1. rhombohedral BaPtAuIn in R3m: SevenNet-l3i5 (machine-learned potential) B0 53 GPa
2. rhombohedral tungsten(IV) sulfide (WS2) in R-3m: r²SCAN density of states N(E) averaged over approximately EF ± 0.2 eV 0.361 states/eV per atom, average Fermi velocity 4.736 10⁵ m/s
3. Rb2Na2HgAs2 in R-3m: r²SCAN CBM effective mass 0.26 m_e
4. hexagonal BaSr in P63/mmc: GGA-PBEsol ΔHf 0.01 eV per atom
5. InAl3Sb2As2 in R3m: HSEsol CBM effective mass 0.10 m_e
6. tetragonal AgCo2Al3 in P4/mmm: r²SCAN density of states N(E) averaged over approximately EF ± 0.4 eV 0.442 states/eV per atom, highest phonon frequency at q = 0 for the cell used in the calculation 383.5 cm⁻¹
7. monoclinic ScGaAl2N4 in Cm: LDA harmonic mean of the directional hole effective masses 2.224 m_e
8. cubic HgCd3Se4 in P-43m: PET-OMat-S (machine-learned potential) (remark: without LO-TO splitting) maximum zone-center phonon frequency (no LO-TO splitting) 167 cm⁻¹
9. Al3P2As in Cm: MACE-MPA-0 (machine-learned potential) average volume per atom 21.5 Å³ per atom
10. orthorhombic HfAl5 in Cmmm: vdW-DF-cx density of states N(E) averaged over approximately EF ± 0.2 eV 0.529 states/eV per atom
11. orthorhombic In4AlN5 in Imm2, +1.2% strain applied along the [010] axis: HSE average volume per atom 14.4 Å³ per atom
12. triclinic Ga2Al2Te3SSe2 in P1: r²SCAN mass per unit volume 4.440 g/cc, avg. NN distance rNN 2.420 Å, lattice parameter along the a axis 6.931 Å, lattice constant b 7.075 Å, lattice parameter c 7.152 Å, mean separation ⟨d⟩ between sulfur and its 2 closest neighbors 2.215 Å
13. bct elemental silicon in I4/mmm, at a pressure of 4 GPa: GW (G0W0@r2SCAN) calculated min. direct gap 0.917 eV; vs experiment: Si (Fd-3m) at ambient pressure: smallest direct gap = 3.4 eV (300 K)
14. trigonal SnBi4S7 in P-3m1, -1.2% strain applied along the [11-20] axis: PBE0 calculated min. direct gap 1.687 eV
15. γ-molybdenum monocarbide, +3% isotropic strain within the (10-10) plane: HSE average volume per atom 10.6 Å³ per atom
16. monoclinic Co3Pt6CuNi2 in C2/m: PBEsol+DMFT largest persistent d-electron local moment in the paramagnet 1.648 Bohr magnetons, max. instantaneous d moment 1.909 Bohr magnetons, quasiparticle mass enhancement 3.901
17. tetragonal Hf2Ti2AsSb in I4mm: r²SCAN average volume per atom 18.7 Å³ per atom
18. CaAg2Se2 in P-3m1: r²SCAN ΔHf -0.99 eV per atom
19. tetragonal BeMgSn2P4 in I-42m: PBE0 average volume per atom 22.0 Å³ per atom
20. trigonal Hf2ZrTaN4 in P3m1: mBEEF calculated band gap Eg 0.00 eV
21. D022 TaPt3, same cell size and shape as VPt3: r2SCAN+SOC calculated band gap Eg 0.00 eV
22. monoclinic Mg2Cd2Zn2Te5S in C2: GGA-PBEsol (remark: doubtful) ⟨ε∞⟩ 7.497, n∞ (orientational average) 2.738
23. Cs2KRbAu4Se4 in Imm2: r²SCAN longest Se bond length in the first coordination shell 2.442 Å
24. monoclinic TiNbCo2NiAl in C2/m: r²SCAN average volume per atom 12.9 Å³ per atom
25. orthorhombic Y2Ag2ZnHgGa4 in C222: HISS density of states N(E) averaged over approximately EF ± 0.2 eV 0.275 states/eV per atom
26. tetragonal Y4Sn2N in I4/mmm: r²SCAN density of states N(E) averaged over approximately EF ± 0.2 eV 0.800 states/eV per atom
27. orthorhombic Ba2WO5 in Pnma: r²SCAN lattice parameter along the a axis 7.422 Å, lattice constant b 5.736 Å, lattice parameter c 11.53 Å, mass per unit volume 7.285 g/cc, avg. NN distance rNN 2.095 Å, shortest O nearest-neighbour distance 1.834 Å; vs experiment: a = 7.383, b = 5.714, c = 11.47 Å (single crystal, single-crystal X-ray diffraction, on the paper's own axes)
28. MgO in P3m1, on the lattice of ZnO: r²SCAN calculated band gap Eg 4.36 eV; vs experiment: unstrained MgO (phase not stated): band gap = 7.8 eV (bulk value, approximate)
29. tetragonal Zn2PbGeP4 in I-4: r²SCAN (remark: doubtful) CBM effective mass 0.34 m_e
30. ZrTiMn4 in F-43m: PET-OMat-S (machine-learned potential) GH 39.67 GPa, modulus of elasticity (Hill average) 110.2 GPa, C11 211.2 GPa, C12 141.2 GPa, C44 43.15 GPa, Poisson's ratio (Hill) 0.388
31. orthorhombic Al4GaP3Se3 in Pmm2: GGA-PBEsol average volume per atom 22.2 Å³ per atom
32. monoclinic Ba2Ga2Al2Se7S in Cm: GGA-PBEsol harmonic mean of the directional hole effective masses 0.601 m_e, GH 16.85 GPa, modulus of elasticity (Hill average) 42.75 GPa, highest phonon frequency at q = 0 for the cell used in the calculation 425.1 cm⁻¹, ΔE_mix vs. P4/nbm BaGaAlS4 and P4/nbm BaGaAlSe4 2.085 meV/atom, Poisson's ratio (Hill) 0.269